At the optB88-vdW level, SrTeV2O8 (No. 12) shows an average volume per atom of 15.7 Å^3/atom. In experiments on SrTeV2O8 (P-1), the volume is 14.86 Å³/atom (293 K, diffraction).